Formula; Space group; System; measured; Method; Remark; Result
Co9Cu; Amm2; -; -; GGA-PBE; -; "unit cell dimension a 4.045 Å; lattice constant b 12.51 Å; unit-cell parameter c 4.330 Å; density ρ 9.006 g/cm^3; mean nearest-neighbour distance 2.479 Å"
Ba2ZrNbO6; Fm-3m; -; -; GGA-PBEsol; -; "average DOS within approximately ±0.2 eV of the Fermi level 0.202 states/eV per atom; Voigt–Reuss–Hill shear modulus 94.65 GPa; Young's modulus (Voigt–Reuss–Hill average) 240.3 GPa; elastic constant C11 338.4 GPa; elastic constant C12 91.60 GPa; elastic constant C44 79.17 GPa"
KLaHf2O6; Amm2; -; -; LDA; doubtful: it includes the strain energy of another functional's geometry; enthalpy of formation -3.59 eV atom⁻¹
GeBiSbTe4; R3m; -; -; LDA; -; "Voigt–Reuss–Hill shear modulus 26.64 GPa; Young's modulus (Voigt–Reuss–Hill average) 65.94 GPa; elastic constant C11 85.55 GPa; elastic constant C12 22.74 GPa; elastic constant C13 28.35 GPa; elastic constant C33 53.75 GPa"
GeZrO4; R-3m; -; GeZrO4 (I41/a): volume = 10.41 Å³/atom (diffraction); GGA-PBEsol; -; cell volume per atom 10.0 Å3/atom
GaB5N5P; P3m1; -; -; PET-OMAD-S (machine-learned potential); doubtful: it includes the strain energy of another functional's geometry; enthalpy of formation -0.30 eV atom⁻¹
InAl2As2P; P3m1; -; -; r2SCAN+SOC; -; cell volume per atom 23.8 Å3/atom
CdCl2; R-3m; +1.5% [1-100] uniaxial strain; -; PBE+D3(BJ); -; frequency of the lowest Γ-point optical mode (negative values denote imaginary frequencies) 125.8 1/cm
K3Cl2Br; I4/mmm; +3% uniaxial strain along [110], other dimensions held; -; PET-OMAD-S (machine-learned potential); -; frequency of the lowest Γ-point optical mode (negative values denote imaginary frequencies) 39.75 1/cm
ZnSnO3; R32; under 2.5 GPa; ZnSnO3 (R-3) at ambient pressure: optical gap = 3.7 eV (at an unstated temperature, by optical absorption); HSE06@PBE; -; theoretical lowest direct band-gap energy E_dir 3.143 eV
ordered Ga0.6Al0.4N; R3m; (0001)-plane biaxial strain: +1.5%; -; r2SCAN+rVV10; -; effective mass of electrons 0.22 m0
ordered MnTe0.75Se0.25; R-3m; +0.75% [0001] uniaxial strain; -; MACE-MPA-0 (machine-learned potential); -; cell volume per atom 23.3 Å3/atom
MgAs2O6; P-421m; -; -; GGA-PBEsol; -; energy relative to the P42/mnm ordering 76.06 meV atom⁻¹
Al5InSb6; P31m; +1% biaxial strain in the (0001) plane; -; LDA; -; "ΔE vs. the undeformed cell 2.138 meV atom⁻¹; average in-plane normal stress (+ tensile, − compressive) 1.158 GPa"
Sn3SSe2; Immm; -; -; TPSS; doubtful: it includes the strain energy of another functional's geometry; enthalpy of formation -0.48 eV atom⁻¹
W3MoGeSi7; Pm; (010)-plane biaxial strain: -3%; -; GGA-PBEsol; -; "average DOS within approximately ±0.4 eV of the Fermi level 0.118 states/eV per atom; ΔE vs. the undeformed cell 48.57 meV atom⁻¹; average in-plane normal stress (+ tensile, − compressive) -20.53 GPa"